WC run on TiMoN2 in P63/mmc finished: average volume per atom = 10 Å³ per atom
SevenNet-0 (machine-learned potential) run on In2GaAlS6 in P-6m2 finished: average volume per atom = 22 Å³ per atom
DFT-PBEsol run on GeSiO4 in Cmmm, -1.6% uniaxial strain along [100] finished: average volume per atom = 9 Å³ per atom
DFT (r2SCAN) run on MnPdNi6 in P4/mmm finished: average volume per atom = 12 Å³ per atom
DFT-PBEsol run on Hf2ZrAl in Pmm2 finished: average volume per atom = 20 Å³ per atom
GFN1-xTB (tight binding) run on Ga6N5As in R32, at p = 4.5 GPa (remark: doubtful: it relaxed to a cell whose proportions differ from the given one's by over 8%) finished: average volume per atom = 14 Å³ per atom
DFT-PBEsol run on ZnSnGe2O7 in C2 finished: average volume per atom = 12 Å³ per atom
DFT (LDA) run on CdI2-type vanadium ditelluride finished: average volume per atom = 23 Å³ per atom [experiment: VTe2 (C2/m): volume = 24.47 Å³/atom (diffraction)]